DFT results

We ran DFT-PBEsol on the Nb2Rh (101) surface (I4/mcm) (d_slab = 8.0 Å) and found that its electron work function is 4.4 eV.

We ran PBEsol+D3(BJ) on Ca3Ag3As2Sb (P-62m) (remark: doubtful: it includes the strain energy of another functional's geometry) and found that its heat of formation is -0.8 eV/atom.

We ran HSE12s on CuAlGe (F-43m) and found that its density of states N(E) averaged over approximately EF ± 0.4 eV is 0.220 states/eV per atom.

We ran HSEsol on a neutral Al vacancy in YSc2Al (P4/mmm) (32-atom cell) and found that its density of states N(E) averaged over approximately EF ± 0.4 eV is 1.121 states/eV per atom.

We ran Stillinger-Weber (force field) on CdHg11S12 (Pm) and found that its cell volume per atom is 25 A^3/atom.

We ran DFT (LDA) on Vac_Sc^0 in InScO3 (R3m) (35-atom cell, μi = μi(pure element)) (remark: doubtful: it includes the strain energy of another functional's geometry) and found that its energy of formation is 14.1 eV.

When W_Hf in Hf2Si (I4/mcm) (1/16 substitution) is calculated with r²SCAN+D3(BJ)+SOC, the density of states N(E) averaged over approximately EF ± 0.4 eV is 0.395 states/eV per atom.

We ran optB88-vdW on La_i^0 in La9In3N2 (P-3m1) (calculated in a cell of 28 atoms) and found that its density of states N(E) averaged over approximately EF ± 0.4 eV is 0.860 states/eV per atom.

When SrAgSi (P63/mmc) is calculated with DFT-PBEsol, the density of states N(E) averaged over approximately EF ± 0.4 eV is 0.708 states/eV per atom.

We ran r²SCAN+SOC on Hf_Ta in YTaGe (I4/mmm) (1/10 substitution) (remark: doubtful: it includes the strain energy of another functional's geometry) and found that its ΔE_sub is -0.2 eV.

We ran DFT (LDA) on Mg2AgGaSe2S2 (Fmm2) and found that its cell volume per atom is 23 A^3/atom.

When Vac_Cu^0 in CuFe2S3 (Pnma) (calculated in a cell of 24 atoms) is calculated with AM05, the density of states N(E) averaged over approximately EF ± 0.4 eV is 0.745 states/eV per atom, the total spin moment ms of the cell is 0.011 μ_B and the largest local magnetic moment (spin contribution) is 0.089 μ_B.

When alpha-BiB3O6 is calculated with SevenNet-0 (machine-learned potential) (remark: doubtful: it relaxed to a cell whose proportions differ from the given one's by over 8%), the cell volume per atom is 12 A^3/atom. As measured, it has a volume of 11.13 Å³/atom (diffraction).

We ran MACE-MPA-0 (machine-learned potential) on andalusite-type Al2GeO5 and found that its GH is 75.50 GPa, its aggregate Young's modulus Y (VRH) is 189.8 GPa, its Γ-point frequency of the computational cell's topmost phonon branch is 928.5 cm-1, its polycrystalline Poisson's ratio ν (Hill average) is 0.257, its isotropic aggregate VP is 7.951 km/s and its shear sound speed (polycrystalline) is 4.545 km/s.

When Pt_Nb in WC-type NbN (1/18 substitution) is calculated with DFT-HSE06, the ΔE_sub is 5.3 eV.

We ran r²SCAN+D3(BJ) on Bi5SbTe9 (Cm) and found that its average distance between Te and its 3 nearest neighbours is 3.108 Å.